First-principles data

[DFT-HSE06] Ba2AgCu (R3m), -2% biaxial strain in the (11-20) plane: electronic density of states near the Fermi level (within about 0.2 eV) = 0.594 states/eV per atom, mean Fermi speed = 4.346 10⁵ m/s, elastic strain energy = 2.988 meV atom⁻¹, average in-plane normal stress (+ tensile, − compressive) = -0.614 GPa
[DFT-PBEsol] C15 SrPt₂: electronic density of states near the Fermi level (within about 0.2 eV) = 0.694 states/eV per atom, G_Hill = 59.38 GPa, E_VRH = 155.6 GPa, C11 = 200.0 GPa, C12 = 105.2 GPa, C44 = 69.06 GPa
[DFT (LDA)] AgNi2Co3 (P4/mmm): electronic density of states near the Fermi level (within about 0.2 eV) = 1.331 states/eV per atom, electron spin polarization in an energy window around EF = -77.46 %, maximum site-projected spin moment = 1.680 μB
[DFT-r2SCAN] CaGaN (P4/nmm, tetragonal): electronic density of states near the Fermi level (within about 0.2 eV) = 0.139 states/eV per atom, G_Hill = 50.59 GPa, E_VRH = 126.4 GPa, C11 = 135.7 GPa, C12 = 54.87 GPa, C13 = 40.72 GPa
[WC] TaNiCuAl (F-43m, cubic), on the lattice of TaIrCuAl: electronic density of states near the Fermi level (within about 0.2 eV) = 0.504 states/eV per atom, mean Fermi speed = 4.201 10⁵ m/s, maximum site-projected spin moment = 0.000 μB
[HISS] Zr₃NiO (Cmcm, orthorhombic), +2% biaxial strain in the (001) plane: electronic density of states near the Fermi level (within about 0.2 eV) = 0.449 states/eV per atom, elastic strain energy = 13.19 meV atom⁻¹, average in-plane normal stress (+ tensile, − compressive) = 6.528 GPa
[DFT-PBEsol] KPt2P2 (I4/mmm): electronic density of states near the Fermi level (within about 0.2 eV) = 0.433 states/eV per atom, polarization-averaged intraband plasma energy = 5.300 eV, intraband plasma frequency ωp (E ∥ ab) = 6.442 eV, ωp ∥ c = 1.135 eV, orientationally averaged ρλ figure of merit = 12.76 10⁻¹⁶ Ω m², ab-plane ρ × λ = 8.634 10⁻¹⁶ Ω m²
[DFT (LDA)] LaNi₂P₂ (I4/mmm, tetragonal): electronic density of states near the Fermi level (within about 0.2 eV) = 0.360 states/eV per atom
[MS-PBEl] Y₃Cd₂Ag (P4/mmm, tetragonal): electronic density of states near the Fermi level (within about 0.2 eV) = 0.745 states/eV per atom
[OFR2] NbIr7 (Fm-3m), on the lattice of ZrIr7: electronic density of states near the Fermi level (within about 0.2 eV) = 0.826 states/eV per atom
[DFT-HSE06] V3Se (Pm-3n): electronic density of states near the Fermi level (within about 0.2 eV) = 0.476 states/eV per atom
[DFT-r2SCAN] VCr2SiC4 (P3m1): electronic density of states near the Fermi level (within about 0.2 eV) = 0.376 states/eV per atom
[TM] ZrNi₂In (Fm-3m, cubic), on the lattice of TiNi2In: electronic density of states near the Fermi level (within about 0.2 eV) = 0.752 states/eV per atom, mean Fermi speed = 3.410 10⁵ m/s, maximum site-projected spin moment = 0.000 μB
[WC] CoPdPt2N (P4/mmm), on the lattice of CoPdNi2N: electronic density of states near the Fermi level (within about 0.2 eV) = 1.106 states/eV per atom, electron spin polarization in an energy window around EF = -43.24 %, maximum site-projected spin moment = 1.353 μB
[r2SCAN+D3(BJ)-ATM] ScPt2Sn (P63/mmc): electronic density of states near the Fermi level (within about 0.2 eV) = 0.390 states/eV per atom
[DFT-PBEsol] Ta₂Si₃C₅ (P3m1, trigonal), -1.5% uniaxial strain along [0001]: electronic density of states near the Fermi level (within about 0.2 eV) = 0.288 states/eV per atom, elastic strain energy = 2.853 meV atom⁻¹, uniaxial stress (tension positive) = -5.278 GPa
[vdW-DF-cx] La₃AlO (P4/mmm, tetragonal): electronic density of states near the Fermi level (within about 0.2 eV) = 0.962 states/eV per atom
[DFT-PBEsol] BaWAs₃ (C2/m, monoclinic): electronic density of states near the Fermi level (within about 0.2 eV) = 0.423 states/eV per atom
[r2SCAN+D3(BJ)-ATM] MgScGe₂ (P4/mmm, tetragonal): electronic density of states near the Fermi level (within about 0.2 eV) = 0.435 states/eV per atom
[DFT-PBEsol] Rh₃Sn (I4/mmm, tetragonal), -3% biaxial strain in the (100) plane: electronic density of states near the Fermi level (within about 0.2 eV) = 1.309 states/eV per atom, mean Fermi speed = 2.034 10⁵ m/s, elastic strain energy = 29.63 meV atom⁻¹, average in-plane normal stress (+ tensile, − compressive) = -11.21 GPa
[DFT-HSE06] MgHf₃N₄ (Pm-3m, cubic), +2.4% shear strain between [001] and [110]: electronic density of states near the Fermi level (within about 0.2 eV) = 0.128 states/eV per atom, elastic strain energy = 3.601 meV atom⁻¹, σ_shear = 4.260 GPa
[BEEF-vdW] hexagonal MnCoGe: electronic density of states near the Fermi level (within about 0.2 eV) = 0.743 states/eV per atom, electron spin polarization in an energy window around EF = -20.58 %, maximum site-projected spin moment = 2.861 μB [experimental value: ordered moment 2.4 μB (hexagonal Ni2In-type, for Mn, NMR)]
[HISS] LaPt₂Al₂ (P4/mmm, tetragonal): electronic density of states near the Fermi level (within about 0.2 eV) = 0.505 states/eV per atom
[DFT-PBEsol] Ti₄InC₂S (P-6m2, hexagonal): electronic density of states near the Fermi level (within about 0.2 eV) = 0.282 states/eV per atom, G_Hill = 121.6 GPa, E_VRH = 290.9 GPa, C11 = 330.4 GPa, C12 = 77.14 GPa, C13 = 80.11 GPa